DFT results

formula; space group; experiment; theory; result
cubic potassium hexahydridosilicate; -; highest zone-centre phonon = 1739 cm⁻¹ (powder, Raman); r2SCAN+rVV10; "highest Γ-point phonon frequency without LO–TO splitting 1816 cm⁻¹; frequency of the most intense Raman mode in the 120–400 cm⁻¹ range 137 cm⁻¹; Raman efficiency of the most intense line between 120 and 400 cm⁻¹ 33.6 10⁻⁹ per cm and steradian; integrated intensity of the strongest Raman peak between 120 and 400 cm⁻¹ relative to the whole spectrum 4 %; combined scattering efficiency of all Raman peaks from 120 to 400 cm⁻¹ (longitudinal optical phonons omitted) 33.6 10⁻⁹ per cm and steradian"
Li2SrAg2Sb2; R-3m; -; r²SCAN; "highest Γ-point phonon frequency without LO–TO splitting 340 cm⁻¹; minimum optical vibrational frequency 47 cm⁻¹; Sr vibrational wavenumber (in phase with its own images) 94.5 cm⁻¹"